Simulation summary

We ran r²SCAN on Bi substituting for Hf (site 2 of 4) in Hf4TiC2N3 [Cm] (1 in 12) and found that its lattice constant a is 5.602 Å, its lattice constant b is 3.234 Å, its lattice constant c is 13.25 Å, its mean distance from the doped site to its 6 nearest neighbours is 2.447 Å and its change in volume per atom is 2.659 %.
When orthorhombic Cs4HFI2 [Cmmm] is calculated with PW91 (remark: doubtful: it includes the strain energy of another functional's geometry), the formation energy is -1.5 eV/atom.
When palladium-site indium in AuPd [R-3m] (1 out of 16) is calculated with MACE-MPA-0 (machine-learned potential), the substitution energy is -1.3 eV.
We ran SevenNet-l3i5+D3(BJ) (machine-learned potential) on the (100) surface of α-cristobalite GeO2 [P41212] (7.5 Å film) and found that its surface energy is 0.6 J/m2.
When aluminum-site zinc (site 3 of 4) in Al$_{4}$S$_{2}$SeTe [P3m1] (1 out of 16) is calculated with PBE+D3(BJ), the lattice constant a is 3.680 Å, the lattice constant c is 16.34 Å, the mean distance from the doped site to its 4 nearest neighbours is 2.617 Å and the change in volume per atom is -1.320 %.
As measured, Mg0.2Zn0.8O (wurtzite, P63mc) has a band gap of 3.58 eV (film, 300 K, UV-Vis transmittance and reflectance). When neutral hydrogen in an interstitial position in MgO$_{5}$Zn$_{4}$ [Cm] (calculated in a cell of 30 atoms) is calculated with PBE+D3(BJ), the calculated widest gap near the Fermi level is 1.073 eV and the calculated gap between filled and empty levels is 0.000 eV.
We ran BLYP on Ru3Ga [P63/mmc] (remark: doubtful: it includes the strain energy of another functional's geometry) and found that its formation energy is 0.2 eV/atom.
We ran rev-vdW-DF2 on a freestanding sheet of orthorhombic germanium monosulfide (4L) (remark: doubtful) and found that its hole mass (harmonic mean over directions) is 2.231 m_e.
We ran PBEsol on hexagonal barium cobaltite and found that its formation energy is -1.9 eV/atom.
When the (010) surface of Cu2SnS3 [Cc] (5.7 Å film) is calculated with PBEsol (remark: doubtful), the work function is 4.9 eV.
When Bi$_{2}$CdSi(110) surface [I-42d] (film thickness 6.9 Å) is calculated with r²SCAN (remark: doubtful: the gap is so narrow that the bands may be crossed or inverted), the calculated smallest direct gap is 0.172 eV.
When the (0001) surface of tantalum digermanide (TaGe$_{2}$) [P6$_{2}$22] (film thickness 6.7 Å) is calculated with PBEsol, the density of states within about 0.2 eV of the Fermi level is 0.677 states/eV per atom.